HSE06 predicts that a bcc Fe(110) slab (11.8 Å film) has a calculated energy band gap of 0.00 eV. As measured, bulk Fe (Im-3m) has a band gap of 0 eV (a metal, no gap). PBEsol gives an ordered Cd₀.₄Hg₀.₄Zn₀.₂S(100) slab [I-4m2] (6.1 Å film) a calculated energy band gap of 1.28 eV. PBEsol gives a CoCaF₄(001) slab [I4₁/a] (10.9 Å film) a calculated energy band gap of 0.74 eV. PBEsol predicts that a BaS₂(010) slab [C2/c] (4.7 Å film) has a calculated energy band gap of 1.89 eV. In experiments on BaS2 (C2/c), the band gap is 2.72 eV (nanostructure, diffuse reflectance). HISS predicts that Mo3Cr4 [I4/mmm] has a calculated energy band gap of 0.00 eV. PBEsol predicts that LiNa₄SbO₅ [Cm] has a calculated energy band gap of 1.92 eV. HSE06 gives a CoPTe(010) slab [P2₁/c] (11.5 Å film) a calculated energy band gap of 0.18 eV. HSE06 predicts that a (0001)-oriented film of Cr₃N₂ (about 7 Å thick) has a calculated energy band gap of 0.00 eV. LDA gives the (001) surface of Rb2TlBr3 [Immm] (21.5 Å film) a calculated energy band gap of 3.36 eV. r2SCAN+SOC gives a TaHf₂Ge₆(001) slab [C222] (20.7 Å film) a calculated energy band gap of 0.00 eV. sX-LDA gives a (110)-oriented film of AuSn (about 15 Å thick) a calculated energy band gap of 0.00 eV. HISS gives a NiTaSi(10-10) slab [P-62m] (10.6 Å film) a calculated energy band gap of 0.00 eV. PBEsol predicts that a Fe₂Ge(100) slab [I4/mmm] (7.6 Å film) has a calculated energy band gap of 0.00 eV. HSE06 predicts that a (001)-oriented film of Y₂C (about 8 Å thick, with Lu for the outermost Y) has a calculated energy band gap of 0.00 eV. r2SCAN gives Rh₂CoGaV₁₂ [Fm-3] a calculated energy band gap of 0.00 eV. rVV10 predicts that a sheet of TiSTe [R-3m] (2 layers) has a calculated energy band gap of 0.00 eV.